GGA-PBEsol gives MgZnSe₂ [R3m, no. 160] an ε(0) of 9.
When unstrained Mg2Si (Fm-3m) is measured, the volume is 21.34 Å³/atom (diffraction). GGA-PBEsol gives antifluorite Mg₂Si ((110) in-plane biaxial strain of -1%) an average volume per atom of 21 Å³ per atom.